Computed values

Ca3Ni7C2 (P63/mmc, hexagonal); PBE; cell length a: 5.151 angstrom; c: 13.90 angstrom
Zn4TeO7 (F-43m, cubic); LDA; cell length a: 8.495 angstrom; theoretical density: 5.430 g/cm³; mean nearest-neighbor separation: 1.904 angstrom
Pd3Ni5Si8 (Pm, monoclinic), (010) biaxial strain, ε = +1.5%; PBE; cell length a: 8.032 angstrom; unit-cell parameter b: 3.323 angstrom; c: 8.062 angstrom; theoretical density: 6.489 g/cm³; mean nearest-neighbor separation: 2.339 angstrom; shortest Si nearest-neighbour distance: 2.285 angstrom
Sr3SiS (P3m1, trigonal); PBEsol; cell length a: 4.833 angstrom; c: 8.200 angstrom; theoretical density: 3.233 g/cm³; mean nearest-neighbor separation: 3.015 angstrom; shortest S nearest-neighbour distance: 2.987 angstrom; largest S–ligand distance in the first coordination shell: 3.068 angstrom
HfTiSi2 (Pmc21, orthorhombic), (001) biaxial strain, ε = +1%; PBE; cell length a: 3.757 angstrom; unit-cell parameter b: 5.196 angstrom; c: 6.697 angstrom; theoretical density: 7.178 g/cm³; mean nearest-neighbor separation: 2.553 angstrom; shortest Ti nearest-neighbour distance: 2.658 angstrom
Mn2Co3Ni3 (P-4m2, tetragonal); PBE; cell length a: 3.564 angstrom; c: 6.983 angstrom; theoretical density: 8.665 g/cm³; mean nearest-neighbor separation: 2.484 angstrom; shortest Ni nearest-neighbour distance: 2.492 angstrom; largest Ni–ligand distance in the first coordination shell: 2.520 angstrom
hexagonal CuSe; r²SCAN; cell length a: 3.987 angstrom; c: 17.34 angstrom; theoretical density: 5.948 g/cm³; mean nearest-neighbor separation: 2.364 angstrom; shortest Se nearest-neighbour distance: 2.302 angstrom; largest Se–ligand distance in the first coordination shell: 2.471 angstrom; vs measured: a = 3.939, c = 17.25 Å (powder, X-ray diffraction), density 5.99 g/cm³ (klockmannite, natural mineral)
Hf2TiS6 (C2/m, monoclinic), (001) biaxial strain, ε = +2%; r2SCAN+D3(BJ); cell length a: 18.82 angstrom; unit-cell parameter b: 3.627 angstrom; c: 5.750 angstrom; theoretical density: 5.053 g/cm³; mean nearest-neighbor separation: 2.489 angstrom; shortest Hf nearest-neighbour distance: 2.524 angstrom